r²SCAN gives Zn on the Al site (site 1 of 3) in Al₃AuNi₄ [P4/mmm] (1-in-12 replacement) a lattice parameter along the a axis of 3.884 Å, a c-axis lattice parameter of 6.502 Å, a mean dopant-site bond length (CN = 8) of 2.457 Å and a relative variation of the volume per atom of -0.103 %. r²SCAN predicts that Ni5Ge [Cmme] has a lattice parameter along the a axis of 4.989 Å, a lattice parameter b of 6.927 Å, a c-axis lattice parameter of 7.545 Å, a mass density of 9.325 g cm⁻³, an average distance from each atom to its closest neighbor of 2.468 Å and a shortest interatomic distance d_min of 2.462 Å. r²SCAN gives Fe substituting for Zr in ZrV2O7 [Pa-3] (1 in 4) a lattice parameter along the a axis of 8.774 Å, a mean dopant-site bond length (CN = 6) of 1.892 Å and a relative variation of the volume per atom of -4.634 %. r²SCAN gives Rh₈Ru [I4/mmm] a lattice parameter along the a axis of 8.059 Å, a c-axis lattice parameter of 3.794 Å, a mass density of 12.46 g cm⁻³, an average distance from each atom to its closest neighbor of 2.657 Å and a shortest interatomic distance d_min of 2.642 Å. r²SCAN predicts that Ti on the Ge site in chalcopyrite-type GeP₂Zn (1-in-8 replacement) has a lattice parameter along the a axis of 5.455 Å, a c-axis lattice parameter of 10.78 Å, a mean dopant-site bond length (CN = 4) of 2.382 Å and a relative variation of the volume per atom of 0.718 %. r²SCAN gives AsKZn [P6̄m2] a lattice parameter along the a axis of 4.200 Å and a c-axis lattice parameter of 5.183 Å. GGA-PBEsol predicts that Ir on the Co site in AsCo₂PSr [I4mm] (1-in-10 replacement) has a lattice parameter along the a axis of 3.804 Å, a c-axis lattice parameter of 11.65 Å, a mean dopant-site bond length (CN = 4) of 2.356 Å and a relative variation of the volume per atom of 1.442 %. r²SCAN gives S on the N site in AlN₂Sc₃ [P6₃/mmc] (1-in-16 replacement) a lattice parameter along the a axis of 3.224 Å, a c-axis lattice parameter of 19.74 Å, a mean dopant-site bond length (CN = 6) of 2.402 Å and a relative variation of the volume per atom of 1.944 %. HSE06 predicts that C on the O site (next to 2 Ga and 1 Ta) in wolframite-type GaO₄Ta (x_C = 3.12%) has a lattice parameter along the a axis of 4.573 Å, a lattice parameter b of 5.644 Å, a c-axis lattice parameter of 4.990 Å, a mean dopant-site bond length (CN = 3) of 1.844 Å and a relative variation of the volume per atom of 1.283 %. HSE06 predicts that Ga₂In₃P₅ [I4̄m2] has a lattice parameter along the a axis of 5.706 Å, a lattice parameter b of 5.706 Å, a c-axis lattice parameter of 28.79 Å, a mass density of 4.526 g cm⁻³, an average distance from each atom to its closest neighbor of 2.465 Å and an average bond length from Ga to its 4 closest atoms of 2.404 Å. r²SCAN gives Bi on the Ge site in GeNTa₃ [Cmcm] (1-in-6 replacement) a lattice parameter along the a axis of 3.304 Å, a lattice parameter b of 10.78 Å, a c-axis lattice parameter of 8.251 Å, a mean dopant-site bond length (CN = 8) of 2.876 Å and a relative variation of the volume per atom of 2.995 %. r²SCAN gives Co on the Si site (site 7 of 10) in GeSi₁₀Sn [Pmm2] (1-in-20 replacement) a lattice parameter along the a axis of 3.913 Å, a lattice parameter b of 3.907 Å, a c-axis lattice parameter of 16.50 Å, a mean dopant-site bond length (CN = 4) of 2.243 Å and a relative variation of the volume per atom of -1.761 %. r²SCAN predicts that Al substituting for Zn (site 2 of 3) in MgZnO2 [Pmm2] (1 in 8) has a lattice parameter along the a axis of 3.231 Å, a lattice parameter b of 6.453 Å, a c-axis lattice parameter of 9.079 Å, a mean dopant-site bond length (CN = 4) of 1.795 Å and a relative variation of the volume per atom of 0.138 %. HSE06 gives Rb2Se2O7 [C2/c] a lattice parameter along the a axis of 13.50 Å, a lattice parameter b of 7.936 Å and a c-axis lattice parameter of 7.871 Å. r²SCAN gives Pb on the La site in rhombohedral perovskite CrLaO₃ (1-in-8 replacement) a lattice parameter along the a axis of 5.520 Å, a c-axis lattice parameter of 13.30 Å, a mean dopant-site bond length (CN = 9) of 2.727 Å and a relative variation of the volume per atom of -0.391 %. r²SCAN gives CrSc₆Te₂ [P6̄2m] a lattice parameter along the a axis of 7.652 Å and a c-axis lattice parameter of 3.943 Å. GGA-PBEsol predicts that Ni substituting for Fe in TaVFe4 [F-43m] (1 in 16) (remark: doubtful) has a lattice parameter along the a axis of 6.584 Å, a mean dopant-site bond length (CN = 6) of 2.353 Å and a relative variation of the volume per atom of 0.369 %. r²SCAN gives Pt on the Ge site in Ge₂Hf₃ [P4/mbm] (1-in-12 replacement) a lattice parameter along the a axis of 7.127 Å, a c-axis lattice parameter of 3.709 Å, a mean dopant-site bond length (CN = 9) of 2.792 Å and a relative variation of the volume per atom of 0.485 %. r²SCAN predicts that Cd₆STe₅ [C222] has a lattice parameter along the a axis of 6.447 Å, a lattice parameter b of 19.29 Å and a c-axis lattice parameter of 6.446 Å. r²SCAN predicts that AsSc₄Se₃ [I4/mmm] has a lattice parameter along the a axis of 5.466 Å, a c-axis lattice parameter of 10.98 Å, a mass density of 4.976 g cm⁻³, an average distance from each atom to its closest neighbor of 2.695 Å and a shortest interatomic distance d_min of 2.630 Å. r²SCAN gives Cu on the Ni site (site 2 of 3) in As₃Ni₄Y₂Zn [C222] (1-in-12 replacement) a lattice parameter along the a axis of 5.631 Å, a lattice parameter b of 5.638 Å, a c-axis lattice parameter of 9.844 Å, a mean dopant-site bond length (CN = 4) of 2.435 Å and a relative variation of the volume per atom of 0.530 %. r²SCAN predicts that Rb2Cd2SSe2 [C2/m] has a lattice parameter along the a axis of 14.38 Å, a lattice parameter b of 4.375 Å and a c-axis lattice parameter of 8.368 Å. r²SCAN gives Cd on the vanadium site in tetragonal scheelite BiO₄V (1-in-4 replacement) a lattice parameter along the a axis of 5.153 Å, a c-axis lattice parameter of 11.62 Å, a mean dopant-site bond length (CN = 4) of 2.219 Å and a relative variation of the volume per atom of 1.238 %. GGA-PBEsol gives Ge on the Al site in L12 AlNi₃ (x_Ge = 25%) a lattice parameter along the a axis of 3.521 Å, a mean dopant-site bond length (CN = 12) of 2.489 Å and a relative variation of the volume per atom of 0.119 %. r²SCAN gives Ga on the Cd site in CdHgTe₂ [I4̄2d] (1-in-8 replacement) a lattice parameter along the a axis of 6.613 Å, a c-axis lattice parameter of 12.93 Å, a mean dopant-site bond length (CN = 4) of 2.697 Å and a relative variation of the volume per atom of -0.199 %. GGA-PBEsol predicts that K on the Ba site in Ba₂Ga₄Pd₃Sn [C222] (1-in-6 replacement) has a lattice parameter along the a axis of 6.213 Å, a lattice parameter b of 6.358 Å, a c-axis lattice parameter of 10.85 Å, a mean dopant-site bond length (CN = 17) of 3.494 Å and a relative variation of the volume per atom of -0.607 %. r²SCAN gives PtSiY₂ [Amm2] a lattice parameter along the a axis of 4.170 Å, a lattice parameter b of 3.985 Å, a c-axis lattice parameter of 10.75 Å, a mass density of 7.454 g cm⁻³, an average distance from each atom to its closest neighbor of 2.806 Å and a shortest interatomic distance d_min of 2.645 Å. HSE06 gives Cd₅S₃Se₂ [C2] a lattice parameter along the a axis of 13.38 Å, a lattice parameter b of 5.989 Å and a c-axis lattice parameter of 9.463 Å. GGA-PBEsol gives Ti on the vanadium site in Mo₂S₄V [P1̄] (1-in-4 replacement) a lattice parameter along the a axis of 3.149 Å, a lattice parameter b of 5.957 Å, a c-axis lattice parameter of 6.531 Å, a mean dopant-site bond length (CN = 6) of 2.425 Å and a relative variation of the volume per atom of 1.197 %. As measured, ScAgP2Se6 (P-31c) has a = 6.463, c = 13.349 Å (298 K, powder X-ray diffraction). HSE06+D3 predicts that ScAgP2Se6 [P-31c] has a lattice parameter along the a axis of 6.474 Å, a c-axis lattice parameter of 13.72 Å, a mass density of 4.592 g cm⁻³, an average distance from each atom to its closest neighbor of 2.310 Å and a mean layer spacing of 6.861 Å. r²SCAN predicts that IrPd₅Zn₂ [Cmmm] has a lattice parameter along the a axis of 7.809 Å, a lattice parameter b of 7.727 Å, a c-axis lattice parameter of 3.837 Å, a mass density of 12.27 g cm⁻³, an average distance from each atom to its closest neighbor of 2.709 Å and an average bond length from Ir to its 12 closest atoms of 2.728 Å. r²SCAN gives vanadium on the Pd site in cubic PdSe₂ (1-in-8 replacement) a lattice parameter along the a axis of 6.198 Å, a mean dopant-site bond length (CN = 6) of 2.469 Å and a relative variation of the volume per atom of -1.873 %.